{"compound": "YMnAl", "space_group": "P4/nmm", "system": "on the lattice of YMnSi", "method": "PBEsol", "lowest optical phonon at the zone centre (negative if imaginary) [cm⁻¹]": 111.2}
{"compound": "β-GaN", "method": "PBEsol+D3(BJ)", "remark": "doubtful: it includes the strain energy of another functional's geometry", "energy relative to the P63mc structure [meV/atom]": -243.0}
{"compound": "Li2SbNbO6", "space_group": "#83", "method": "r²SCAN", "volume [Å³/atom]": 11}
{"compound": "CsCl-type MgPd", "method": "LDA", "volume [Å³/atom]": 15, "experiment": "volume = 15.19 Å³/atom (diffraction)"}
{"compound": "Al2NP", "space_group": "#160", "system": "(0001) plane strained biaxially by -1.5%", "method": "LDA", "calculated band gap [eV]": 0.0}
{"compound": "In3AlP2N2", "space_group": "#46", "method": "PET-MAD-S 1.6 (machine-learned potential)", "energy relative to the Amm2 order [meV/atom]": -39.83}
{"compound": "Co3PtGeSi3", "space_group": "#146", "system": "(0001) in-plane biaxial strain of +2.4%, no out-of-plane cell relaxation", "method": "PBE", "remark": "doubtful", "energy relative to the unstrained cell [meV/atom]": 16.03}
{"compound": "Pt3Zn3AlSn", "space_group": "#38", "method": "PBE", "lattice constant a [Å]": 4.225, "lattice constant b [Å]": 7.321, "lattice constant c [Å]": 8.269, "density [g/cm³]": 12.04, "mean distance to the nearest neighbour [Å]": 2.621, "shortest distance from Pt to its first shell of neighbours [Å]": 2.550}